## CsSnCl3 in I4/mcm, in the unit cell of CsSnBr3
PBEsol0 results
calculated band gap: 2.39 eV
experimental value: unstrained CsSnCl3 (cubic perovskite, Pm-3m): band gap 2.83 eV (powder, 300 K, UV-visible diffuse reflectance)

## 1T-TiTe2, +1.5% strain along the [1-100] axis, no transverse cell relaxation
r2SCAN+D3(BJ) results
lowest optical phonon frequency at Γ (imaginary shown as negative): 102.9 1/cm

## CaBiAsO6 in P312, under biaxial strain of -0.5% in the (11-20) plane
r2SCAN results
static k value: 11.2

## YCuOSe in P4/nmm, at 10 GPa
r2SCAN results
lowest optical phonon frequency at Γ (imaginary shown as negative): 84.75 1/cm
mean clamped-ion dielectric constant: 7.148
long-wavelength refractive index n∞ averaged over polarisation directions: 2.674
optical anisotropy Δn (ne − no): -0.184

## Cs4GaI5 in I4
PBEsol results
mean atomic volume: 51.4 Å³/atom

## Mg2ScIn in P4/mmm
rVV10 results
near-Fermi-level density of states (DOS, window half-width ≈ 0.2 eV): 0.601 states/eV per atom
Fermi velocity averaged over the Fermi surface: 5.347 10⁵ m/s

## Lu4N2S2Se in C2/m, on the lattice of Y4N2S2Se
HSE06 results
calculated direct gap Eg,dir: 2.668 eV

## TiNb5 in P-6m2
r2SCAN results
calculated band gap: 0.00 eV